First-principles data

DFT (PBE) predicts that CeRuPO in P4/nmm (15 GPa) (remark: doubtful: the run may have ended in a false, metastable or unconverged electronic or spin state) has a largest atomic spin magnetic moment of 0.000 μB.

DFT (PBE) gives M'-type yttrium tantalate an atomic volume of 13 A^3/atom. In the lab, YTaO4 (P2/c) shows a volume of 12.22 Å³/atom (diffraction).